DFT results

V-Ir-Hg compound V$_{2}$Ir$_{3}$Hg (P4/mmm, #123)
functional: PBEsol
atomic volume: 14.7 A^3/atom

MgCd2Sc6Ga3 (C2/m)
functional: MACE-MPA-0 (machine-learned potential)
G$_{Hill}$: 31.50 GPa
Young's modulus E in the Hill approximation: 80.42 GPa
VRH Poisson's ratio: 0.276
longitudinal acoustic velocity (polycrystalline average): 4.567 km/s
speed of sound (shear waves, polycrystal): 2.538 km/s
Debye temperature Θ$_{D}$ from the average sound velocity: 307.0 K

cadmium osmium bromide (CdOsBr$_{6}$) (R$\bar{3}$, #148)
functional: SevenNet-0 (machine-learned potential)
remark: without LO-TO splitting
highest Γ-point phonon frequency: 196 1/cm

CdHgZn2Te4 (Pm), +2.4% biaxial strain in the (001) plane, other dimensions held
functional: PET-OMat-S (machine-learned potential)
E$_{strain}$: 9.877 meV atom⁻¹
mean in-plane stress (negative in compression): 1.888 GPa

Ta-W compound Ta$_{2}$W$_{3}$ (R$\bar{3}$m, #166)
functional: vdW-DF-cx
atomic volume: 16.5 A^3/atom

hafnium tungsten nitride (Hf$_{4}$WN$_{4}$) (I4/m, #87)
functional: r²SCAN
ρ: 14.44 g/cc
avg. NN distance r$_{NN}$: 2.190 Å
a: 6.974 Å
lattice parameter c: 4.510 Å
⟨d$_{NN}$⟩ (W site, 4-fold coordination): 2.229 Å

nickel aluminum germanide (Ni$_{7}$AlGe$_{2}$) (I4/mmm, #139)
functional: r²SCAN
ρ: 7.898 g/cc
avg. NN distance r$_{NN}$: 2.357 Å
a: 3.688 Å
lattice parameter c: 18.03 Å
average distance from the Ni site to its first coordination shell: 2.534 Å

Pu-In compound PuIn$_{2}$ (Fd$\bar{3}$m, #227)
functional: MACE-MPA-0 (machine-learned potential)
minimum optical phonon frequency ω$_{min}$ at the Γ point (imaginary modes negative): 23.21 1/cm

Sr-Ni-Au compound Sr$_{2}$NiAu (P6$_{3}$/mmc, #194)
functional: HSE06
formation enthalpy: -0.30 eV/atom

iron vanadium sulfide (FeV$_{2}$S$_{4}$) (C2/m, #12)
functional: PBEsol+DMFT
largest screened d-shell local moment in the paramagnetic phase: 0.749 Bohr magnetons
largest equal-time local magnetic moment of any d shell: 1.847 Bohr magnetons
m*/m$_{band}$: 1.722

scandium gallium oxide (ScGaO$_{3}$) (Pmn2$_{1}$, #31)
functional: r²SCAN
computed energy band gap: 3.51 eV

niobium vanadium silicide (NbV$_{2}$Si) (Ama2, #40)
functional: r2SCAN+D3(BJ)
computed energy band gap: 0.00 eV

BaZnO2 (P3121), -1% uniaxial strain along [0001]
functional: MACE-MPA-0 (machine-learned potential)
atomic volume: 17.6 A^3/atom
experiment: unstrained BaZnO2 (P3121): volume 16.84 Å³/atom (diffraction)

magnesium lead selenide (MgPbSe$_{2}$) (I$\bar{4}$2d, #122)
functional: LDA
remark: doubtful: it includes the strain energy of another functional's geometry
formation enthalpy: -0.69 eV/atom

V-Pd-Cu compound V$_{2}$PdCu (P4/mmm, #123), +3% [001]/[110] shear strain
functional: SCAN
mean density of states in a window of roughly ±0.2 eV centred on E$_{F}$: 0.807 states/eV per atom
average Fermi velocity: 3.387 10⁵ m/s
E$_{strain}$: 4.758 meV atom⁻¹
shear stress τ: 3.762 GPa

Zr-Nb-Ga compound ZrNbGa$_{4}$ (P6/mmm, #191)
functional: PET-OMat-S (machine-learned potential)
formation enthalpy: -0.23 eV/atom

Ga$_{4}$As$_{3}$Bi (P$\bar{4}$3m, #215)
functional: PBEsol
a: 5.850 Å
ρ: 5.909 g/cc
avg. NN distance r$_{NN}$: 2.517 Å
minimum first-shell coordination distance d$_{min}$ of Bi: 2.645 Å
longest Bi–X distance (X = first-shell neighbor): 2.645 Å

W2Ru3Ni (Cm), +1.2% biaxial strain in the (100) plane
functional: r²SCAN
mean density of states in a window of roughly ±0.2 eV centred on E$_{F}$: 1.030 states/eV per atom
E$_{strain}$: 5.284 meV atom⁻¹
mean in-plane stress (negative in compression): 4.983 GPa

Zr-Pd compound ZrPd$_{3}$ (Pm$\bar{3}$m, #221)
functional: PBEsol
elastic modulus C$_{44}$: 106.1 GPa
VRH Poisson's ratio: 0.302
longitudinal acoustic velocity (polycrystalline average): 5.396 km/s
speed of sound (shear waves, polycrystal): 2.875 km/s
Debye temperature Θ$_{D}$ from the average sound velocity: 382.5 K

K$_{3}$SbO$_{4}$ (Imm2, #44)
functional: HSE06
remark: doubtful: a label or description may not fit the structure that was computed
average distance from the K site to its first coordination shell: 3.035 Å

Cr-Co-Ga compound CrCo$_{4}$Ga$_{3}$ (P4/mmm, #123)
functional: PBEsol
mean density of states in a window of roughly ±0.2 eV centred on E$_{F}$: 0.666 states/eV per atom
spin polarisation of the electronic states near the Fermi level: 61.42 %
largest local spin magnetic moment μ$_{spin}$: 1.490 Bohr magnetons
E$_{MCA}$ (positive: easy axis, negative: easy plane): 0.030 meV atom⁻¹
uniaxial magnetocrystalline anisotropy constant K$_{u}$ (positive for easy axis): 0.423 MJ/m³
m$_{L}$ (most magnetic element): 0.003 Bohr magnetons

In$_{2}$Pb$_{2}$S$_{3}$Po$_{2}$ (P$\bar{3}$m1, #164)
functional: LDA
atomic volume: 26.7 A^3/atom

B$_{4}$P$_{3}$As (I$\bar{4}$2m, #121)
functional: EV93
remark: doubtful
electron band mass: 0.32 m_0

CrCa$_{2}$O$_{3}$Br (P4/nmm, #129)
functional: HSE06+D3(BJ)
remark: not the ground state
electron band mass: 1.84 m_0

aluminum gallium phosphide (Al$_{2}$GaP$_{3}$) (Immm, #71)
functional: r²SCAN
atomic volume: 16.3 A^3/atom

Li2TlAsS4 (I-42m), +1.5% biaxial strain in the (100) plane
functional: PBEsol
median photon energy hν for optical transitions: 4.944 eV
E$_{strain}$: 1.139 meV atom⁻¹
mean in-plane stress (negative in compression): 0.629 GPa

rock salt neptunium monosulfide
functional: LDA
net spin moment: 1.83 Bohr magnetons per atom

C$_{16}$H$_{8}$N$_{2}$ (P$\bar{1}$, #2)
functional: r2SCAN+D3(BJ)
b-axis length: 8.287 Å
lattice parameter c: 9.009 Å
ρ: 1.444 g/cc
avg. NN distance r$_{NN}$: 1.169 Å
experiment: a = 3.798, b = 8.391, c = 9.099 Å (103 K, X-ray diffraction, on the paper's own axes)

barium strontium titanium oxide (Ba$_{2}$SrTi$_{3}$O$_{9}$) (Amm2, #38), biaxially strained by -3% in the (010) plane
functional: PBEsol
atomic volume: 11.9 A^3/atom

Mn-Co-Ni compound Mn$_{4}$Co$_{3}$Ni (I4/mmm, #139)
functional: PBEsol+DMFT
largest screened d-shell local moment in the paramagnetic phase: 3.265 Bohr magnetons
largest equal-time local magnetic moment of any d shell: 3.485 Bohr magnetons

LiMnAu2 (Fm-3m), spins up-up-down-down
functional: PBEsol
avg. NN distance r$_{NN}$: 2.692 Å

Mg-Zn-La-In compound MgZnLa$_{2}$In$_{2}$ (Immm, #71)
functional: PET-MAD-S 1.6 (machine-learned potential)
atomic volume: 27.0 A^3/atom